{"compound": "HfCl2Br2", "space_group": "No. 13", "system": "Te at the Br position, site fraction 1/12", "method": "PBE0", "remark": "doubtful", "calculated largest energy gap near the Fermi level [eV]": 2.093}
{"compound": "FeCoGaSi", "space_group": "No. 216", "system": "neutral Ga-on-Fe antisite defect, 32-site supercell", "method": "r2SCAN", "remark": "doubtful", "density of electronic states g(E) within roughly 0.4 eV on either side of the Fermi level [states/eV per atom]": 0.404, "spin polarization ratio near the Fermi energy [%]": 40.77, "net μ_spin per cell [μB]": 5.513, "largest local spin magnetic moment μ_spin [μB]": 1.386}
{"compound": "Li12Ta3BiO16", "space_group": "R3m", "method": "PBEsol0", "calculated band gap E_g [eV]": 5.05}
{"compound": "Mg2NiO3", "space_group": "No. 164", "system": "(11-20) surface, thickness t = 4.5 Å", "method": "HISS", "remark": "doubtful: the run may have ended in a false, metastable or unconverged electronic or spin state", "calculated band gap E_g [eV]": 0.98}
{"compound": "RuAl6", "space_group": "No. 63", "system": "Ge at the Ru position, site fraction 1/4", "method": "r2SCAN", "energy of substitution [eV]": 4.47}
{"compound": "NbWMo2", "space_group": "Immm", "system": "(100) surface, 11.1 Å film", "method": "HSE06", "WF [eV]": 3.97}
{"compound": "RuIr2Si2", "space_group": "P-3m1", "system": "Pd substituting for Ir, 1 in 12", "method": "BEEF-vdW", "remark": "doubtful: it includes the strain energy of another functional's geometry", "energy of substitution [eV]": 0.01}
{"compound": "Ga4As3Sb", "space_group": "P1", "system": "Si substituting for Ga (site 8 of 8), 1 in 16", "method": "r2SCAN", "lattice parameter a [Å]": 4.087, "lattice constant b [Å]": 7.113, "c [Å]": 13.98, "average distance from the dopant site to its 4 nearest neighbors [Å]": 2.459, "per-atom volume change ΔV/V_0 [%]": 0.275}
{"compound": "AgCl", "space_group": "No. 136", "system": "(110) surface, thickness t = 22.5 Å", "measured": "AgCl (Fm-3m): ionisation energy = 7.55 eV (UPS)", "method": "rVV10", "remark": "doubtful: the cells may differ in a second way, such as a distortion that only some of them made, so their differences needn't come from the stated change", "ionization potential (IP) [eV]": 6.06}
{"compound": "PbBrI", "space_group": "No. 62", "system": "(110) surface, thickness t = 10.0 Å", "method": "PET-MAD-S 1.6+D3(BJ) (machine-learned potential)", "surface energy σ [J/m²]": 0.32}
{"compound": "Ba2CePtO6", "space_group": "Fm-3m", "measured": "a = 8.409 Å (diffraction)", "method": "PBEsol", "lattice parameter a [Å]": 8.380}
{"compound": "V2WSi6", "space_group": "No. 21", "method": "PBEsol", "heat of formation [eV per atom]": -0.54}
{"compound": "YPSe4", "space_group": "No. 2", "method": "rVV10", "mean atomic volume [Å³/atom]": 27.3}
{"compound": "Ti6PtGe2", "space_group": "No. 189", "system": "neutral Pt-on-Ti antisite defect (13-fold site), 27-atom cell, μ_i = μ_i(pure element)", "method": "r2SCAN", "formation enthalpy [eV]": 0.34}
{"compound": "YLuNb2O8", "space_group": "No. 3", "system": "neutral Nb vacancy (site 2 of 2), 24-site supercell", "method": "r2SCAN", "net μ_spin per cell [μB]": 5}
{"compound": "MgCdSSe", "space_group": "P3m1", "system": "Ag substituting for Mg (next to 4 Se), 1 in 8", "method": "r2SCAN", "lattice parameter a [Å]": 4.176, "c [Å]": 13.69, "average distance from the dopant site to its 4 nearest neighbors [Å]": 2.627, "per-atom volume change ΔV/V_0 [%]": 0.175}
{"compound": "TiIrCoAl", "space_group": "No. 99", "method": "PBEsol", "remark": "without LO-TO splitting", "highest Γ-point phonon frequency [1/cm]": 416}
{"compound": "Ta3CN2", "space_group": "No. 187", "system": "S at the N position (site 1 of 2), site fraction 1/16", "method": "PBEsol", "energy of substitution [eV]": 1.63}
{"compound": "LaSeO3F", "space_group": "P21/m", "system": "(010) surface, 14.7 Å film", "method": "SevenNet-0 (machine-learned potential)", "remark": "doubtful: the cells may differ in a second way, such as a distortion that only some of them made, so their differences needn't come from the stated change", "surface energy σ [J/m²]": 0.34}
{"compound": "Co2NiAl", "space_group": "No. 123", "system": "Ga at the Al position, site fraction 1/8", "method": "PBEsol", "density of electronic states g(E) within roughly 0.4 eV on either side of the Fermi level [states/eV per atom]": 1.187, "spin polarization ratio near the Fermi energy [%]": -62.28, "net μ_spin per cell [μB]": 22.61, "largest local spin magnetic moment μ_spin [μB]": 1.350}
{"compound": "CaCu12", "space_group": "No. 12", "system": "neutral Cu vacancy (site 2 of 3), 26-site supercell", "method": "r2SCAN", "average outward breathing displacement of the defect's nearest neighbours [Å]": -0.001, "maximum host-atom displacement [Å]": 0.237}
{"compound": "ScO2", "space_group": "No. 12", "system": "(010) surface, thickness t = 10.1 Å", "method": "LDA", "ionization potential (IP) [eV]": 4.93}
{"compound": "SnGe2Si13", "space_group": "Cm", "system": "neutral Si vacancy (site 6 of 9), 32-atom cell, from the pure elements", "method": "r2SCAN", "remark": "doubtful: it includes the strain energy of another functional's geometry", "formation enthalpy [eV]": 2.09}
{"compound": "TaPt3S4Se4", "space_group": "No. 156", "system": "Te at the S position (site 4 of 4), site fraction 1/12", "method": "r2SCAN+D3(BJ)", "energy of substitution [eV]": 1.15}